First-principles data

PBEsol predicts that Na2Zn2O3 (P43212) (-1% biaxial strain in the (100) plane) has a conduction-band effective mass of 0.25 m_0. PBE predicts that ordered AgCoAl0.5Ga0.5O3 (Pmm2) (-1.2% biaxial strain in the (001) plane) (remark: not the ground state) has a total magnetic moment per atom of 0.51 μB per atom. mBJ predicts that NaCuO (I4/mmm) has a computed E_gap of 1.90 eV. LDA predicts that Ag3Ni3In2Sb2 (Pmm2) has a density of states within about 0.2 eV of the Fermi energy of 0.393 states/eV per atom. r2SCAN+rVV10 predicts that platinum ditelluride (P-3m1) has a density of states within about 0.2 eV of the Fermi energy of 0.383 states/eV per atom. PBE gives HfSiC2 (P3m1) (+3% biaxial strain in the (0001) plane, other dimensions held) (remark: doubtful) a conduction-band effective mass of 0.65 m_0. RPBE gives Mg3InAlO6 (R3m) (remark: doubtful: it includes the strain energy of another functional's geometry) a formation energy from the elements of -2.41 eV per atom. PBEsol gives silicon diselenide (I-42d) (on the lattice of SiS2) a ⟨d_NN⟩ of 2.264 Å and a mean bond length between the Se site and its 2 nearest neighbours of 2.264 Å. LDA predicts that As2SiO5 (Cmc21) has a directional harmonic mean hole mass ⟨1/m_h*⟩⁻¹ of 1.354 m_0. PBEsol gives NaTaN2 (R-3m) (+4.5% biaxial strain in the (0001) plane) (remark: without LO-TO splitting) a top zone-centre optical mode of 614 1/cm. PET-MAD-S 1.6 (machine-learned potential) predicts that NbW2Mo3 (C2/m) (+1.6% biaxial strain in the (001) plane, other dimensions held) has an E(ε) − E(0) of 11.16 meV per atom and a mean in-plane stress (negative in compression) of 6.796 GPa. PBEsol gives PbZrO2Se (P4/mmm) a unit-cell parameter a of 4.137 Å, a c-axis length of 5.424 Å, a density ρ of 7.323 g/cm³ and a ⟨d_NN⟩ of 2.369 Å. AM05 predicts that calcium fluoride (Fm-3m) (+0.5% biaxial strain in the (111) plane) has an atomic volume of 13.6 Å³ per atom. When unstrained CaF2 (Fm-3m) is measured, the volume is 13.59 Å³/atom (diffraction). LDA predicts that SrYCoO4 (Cmmm) (Amm2 order with 67% unlike pairs) has a largest local spin magnetic moment μ_spin of 0.530 Bohr magnetons. r2SCAN gives Hf3C2 (P63/mmc) (at 1.5 GPa) a change in cell volume of -0.985 %. PBEsol predicts that grattarolaite (Fe3PO7) (remark: not the ground state) has an atomic volume of 11.7 Å³ per atom. As measured, it has a volume of 11.54 Å³/atom (diffraction). LDA gives InGaAlSb3 (Imm2) (remark: doubtful: it includes the strain energy of another functional's geometry) a formation energy from the elements of -0.11 eV per atom. PET-OMat-S (machine-learned potential) predicts that a 2D sheet of TbLaTe6 (+0.8% biaxial strain in its plane) has an E(ε) − E(0) of 1.637 meV per atom and a mean in-plane 2D stress (positive = tensile) of 1.321 N/m. PET-MAD-S 1.6 (machine-learned potential) predicts that a sheet of TlGaS2 (+2% biaxial strain in its plane) has a softest optical mode frequency at q = 0 (negative if unstable) of 46.75 1/cm. GFN1-xTB (tight binding) predicts that Ti2C (R-3m) (-1% biaxial strain in the (10-10) plane) has an atomic volume of 12.6 Å³ per atom. SCAN gives SrMnSi2 (I4/mmm) (at 4 GPa) a total magnetic moment per atom of 0.62 μB per atom. PBE gives a 2D sheet of CdPbO2 (+2% biaxial strain in its plane) a conduction-band effective mass of 0.64 m_0. RPBE gives palladium monogermanide (Pnma) (on the lattice of NiGe) a density of states within about 0.4 eV of the Fermi energy of 0.240 states/eV per atom. PBE+D3(BJ) gives ordered In0.5Ga0.5Se (P-6m2) a Hill shear modulus of 14.85 GPa, an isotropic Young's modulus in the Voigt–Reuss–Hill (VRH) scheme of 38.00 GPa, a C11 of 70.07 GPa, a C12 of 27.20 GPa and a C13 of 11.94 GPa.